DFT results

- BaSe (No. 194): LDA cell volume per atom 33.9 Å3/atom [experiment: BaSe (Fm-3m): volume = 35.94 Å³/atom (diffraction)]
- rock-salt SrO (No. 225), P = 4 GPa: r2SCAN (remark: doubtful) directionally averaged hole effective mass (harmonic mean) 0.860 m_e
- InSnI2Br (Cm): r2SCAN+SOC energy of mixing ΔE_mix (reference states: InSnI₃ and InSnBr₃, both in space group C2/m) 5.217 meV atom⁻¹
- GeSc₂Te₄ (No. 166): r2SCAN+rVV10 (remark: without LO-TO splitting) ω_max(Γ) 250 cm^-1
- alpha-Sn, (001)-plane biaxial strain: -2.4%: MACE-MPA-0 (machine-learned potential) cell volume per atom 35.1 Å3/atom [experiment: unstrained Sn (Fd-3m): volume = 34.19 Å³/atom (diffraction)]
- FrRbSe₄ (No. 12): HSE06 (remark: doubtful: it relaxed to a cell whose proportions differ from the given one's by over 8%) density of states within about 0.4 eV of the Fermi energy 0.346 states/eV per atom
- CdZn3Pb2O8 (R-3m): r2SCAN lowest zone-centre optic mode frequency (negative when imaginary) 85.03 cm^-1
- Sr₂Ca₂Zn₂Bi₃As (No. 8): r2SCAN directionally averaged hole effective mass (harmonic mean) 0.120 m_e, maximum zone-centre vibrational frequency of the computational cell 233.9 cm^-1, energy of mixing ΔE_mix (reference states: SrCaZnAs₂ and SrCaZnBi₂, both in space group Cmc21) 8.512 meV atom⁻¹